DFT results

formula  space group  measured  functional  volume per atom [Å³/atom]
Ta3MnFe8  R3m  -  r2SCAN meta-GGA  13
TaPd9Sn2  P4/mmm  -  r2SCAN meta-GGA  16
KPb2Cl5  P21/c  volume 27.44 Å³/atom (diffraction)  r2SCAN+rVV10  27
Pt2AuZn7  P3m1  -  r2SCAN meta-GGA  16
Y2AlSi  Amm2  -  r2SCAN meta-GGA  23
Fe2NbSi  Fm-3m  -  r2SCAN meta-GGA  13
CsMg2Zn2P3  P-4m2  -  r2SCAN meta-GGA  23
Mg6CuGa  I4/mmm  -  r2SCAN meta-GGA  20
Fr2NaSbF6  Fm-3m  -  r2SCAN meta-GGA  19
ScZrPd14  P4/mmm  -  r2SCAN meta-GGA  15
Fe3Rh13  Amm2  -  r2SCAN meta-GGA  14
AgCuPS4  I-4  -  r2SCAN meta-GGA  22
ordered LaGa0.75Al0.25  Pmm2  -  r2SCAN meta-GGA  28
Nb3SBr6Cl  P3m1  -  r2SCAN+rVV10  25
Tm3Ir  Pnma  -  r2SCAN meta-GGA  25
Li3YU2Te6  C2/m  -  r2SCAN+rVV10  29